Computed values

According to r²SCAN+rVV10, Bi2NiS4 in R-3m has a V/N of 22 Å³ per atom.
At the r2SCAN meta-GGA level, Ba2SrAl2N4 in Pnn2 shows a V/N of 17 Å³ per atom.
At the r2SCAN meta-GGA level, Y4BiO4I in Cmmm shows a V/N of 20 Å³ per atom.
According to r²SCAN+rVV10, Cu2CoSe3 in P63/mmc has a V/N of 18 Å³ per atom.
At the r2SCAN meta-GGA level, Al3C2 in P-1 (no spin) shows a V/N of 12 Å³ per atom.
According to r2SCAN meta-GGA, Ni2WV in P2_1/m has a V/N of 12 Å³ per atom.
At the r2SCAN meta-GGA level, Bi2Ag3Cs3 in C2/m shows a V/N of 42 Å³ per atom.
At the r2SCAN meta-GGA level, rutile NbO2 shows a V/N of 12 Å³ per atom. Measurements on NbO2 (I41/a) find a volume of 11.69 Å³/atom (diffraction).
According to r2SCAN meta-GGA, ZrO2 in P21/m has a V/N of 12 Å³ per atom. When ZrO2 (P21/c) is measured, the volume is 11.72 Å³/atom (diffraction).
According to HSEsol, Ba2Sb2Te5 in P21/c (no spin) has a V/N of 35 Å³ per atom.
At the r²SCAN+rVV10 level, Ge3As2Se3 in P2 shows a V/N of 26 Å³ per atom.
According to r2SCAN meta-GGA, CrInO3 in R3c has a V/N of 11 Å³ per atom.
According to r²SCAN+rVV10, AgAc2LiAs2Te in R3m has a V/N of 29 Å³ per atom.
At the r²SCAN+rVV10 level, SnHgS in P2_1/m shows a V/N of 27 Å³ per atom.
At the r2SCAN meta-GGA level, FeLuBC in Pmc2_1 shows a V/N of 12 Å³ per atom.
At the r²SCAN+rVV10 level, Ta2Cu2Se5 in P2_1 shows a V/N of 22 Å³ per atom.
According to r²SCAN+U, Rh3FeCu2O7 in P-1 has a V/N of 12 Å³ per atom.
At the r2SCAN meta-GGA level, IrCu2O4 in Fd-3m shows a V/N of 11 Å³ per atom.
According to r²SCAN+rVV10, PdP2S4 in P2_1/c (no spin) has a V/N of 22 Å³ per atom.
According to r2SCAN meta-GGA, In3Cu5 in Pmm2 has a V/N of 16 Å³ per atom.
At the r2SCAN meta-GGA level, Ga2Ti2N in P-3m1 shows a V/N of 14 Å³ per atom.
At the r2SCAN meta-GGA level, W3Ni3BP2 in P-62m shows a V/N of 12 Å³ per atom.
According to r²SCAN+rVV10, ZnY2Se4 in Pnma has a V/N of 27 Å³ per atom.
According to r2SCAN meta-GGA, ZnRb5GeBr3 in P2_1/m has a V/N of 40 Å³ per atom.
According to DFT (PBEsol), Ti4CrLi3N8 in C2/m has a V/N of 9 Å³ per atom.
At the r2SCAN meta-GGA level, Pb3Cd2Mg4 in Immm shows a V/N of 27 Å³ per atom.
At the r2SCAN meta-GGA level, Ni2CoGe2 in C2/m shows a V/N of 12 Å³ per atom.
At the r²SCAN+rVV10 level, B4O5S in P1 shows a V/N of 13 Å³ per atom.
At the r2SCAN meta-GGA level, Mn5Ta4Li6H30 in I-4 shows a V/N of 7 Å³ per atom.
According to HSE06 hybrid DFT, B3P3N8 in P31c has a V/N of 8 Å³ per atom.
At the r2SCAN meta-GGA level, Nb3InO6 in Immm shows a V/N of 13 Å³ per atom.
At the r²SCAN+U level, rutile CrO2 in P42/mnm shows a V/N of 9 Å³ per atom. Measurements on CrO2 (P42/mnm) find a volume of 9.50 Å³/atom (diffraction).